{"compound": "BeZn3S2Se2", "space_group": "Amm2", "method": "r²SCAN", "volume per atom [Å3/atom]": 19.7}
{"compound": "CsK2TlCl4", "space_group": "P2/m", "method": "B3PW91", "volume per atom [Å3/atom]": 36.0}
{"compound": "V₆WPt", "space_group": "I4/mmm", "method": "r2SCAN+D3(BJ)+SOC", "volume per atom [Å3/atom]": 13.4}
{"compound": "ScAs₃Se₆", "space_group": "R3m", "method": "mBEEF", "hole effective mass (harmonic mean over directions) [m_e]": 0.624}
{"compound": "ordered Zn₀.₂₅Cd₀.₇₅Te", "space_group": "R3m", "method": "Stillinger-Weber (force field)", "lowest zone-centre optic mode frequency (negative when imaginary) [cm^-1]": 34.43}
{"compound": "B2PN", "space_group": "R3m", "method": "TASK", "calculated minimum vertical band gap [eV]": 1.713}
{"compound": "lithium indium telluride", "space_group": "P3̄m1", "method": "PBEsol", "Hill shear modulus [GPa]": 15.00, "VRH-averaged elastic modulus E [GPa]": 39.49, "elastic constant C11 [GPa]": 68.05, "elastic constant C12 [GPa]": 31.68, "elastic constant C13 [GPa]": 19.88, "elastic constant C33 [GPa]": 50.46}
{"compound": "In₂Al₃As₃P₂", "space_group": "Imm2", "method": "PET-OMat-S (machine-learned potential)", "volume per atom [Å3/atom]": 24.6}
{"compound": "AgAu₅Zn₂", "space_group": "I4/mmm", "method": "r²SCAN", "volume per atom [Å3/atom]": 16.6}
{"compound": "AgScMnCl₆", "space_group": "P312", "method": "revPBE0", "total magnetic moment per atom [μB per atom]": 0.56}
{"compound": "ordered Sn₀.₃Si₀.₇", "space_group": "I4̄m2", "system": "uniaxial strain ε = -3% along [110]", "method": "PBEsol", "E(ε) − E(0) [meV/atom]": 5.275, "uniaxial stress (tension positive) [GPa]": -2.061}
{"compound": "ZrRuTe", "space_group": "F4̄3m", "system": "uniaxial strain ε = +1.6% along [111]", "method": "r²SCAN", "E(ε) − E(0) [meV/atom]": 2.627, "uniaxial stress (tension positive) [GPa]": 2.582}
{"compound": "InGaN2", "space_group": "P3m1", "system": "at 6 GPa", "method": "B1WC", "calculated minimum vertical band gap [eV]": 1.601, "expt.": "In0.5Ga0.5N (alloy, wurtzite, P63mc): band gap 1.75 eV (film, 295 K, optical absorption)"}
{"compound": "ZrV₅Ga₂N₂", "space_group": "Amm2", "method": "r²SCAN", "formation energy from the elements [eV/atom]": -0.78}
{"compound": "Cs₂PbCl₂At₂", "space_group": "I4/mmm", "method": "HSE06", "calculated band-gap energy [eV]": 3.11}
{"compound": "Hf₂Se₄BrCl₃", "space_group": "P1", "method": "RS-DDH", "calculated band-gap energy [eV]": 2.64}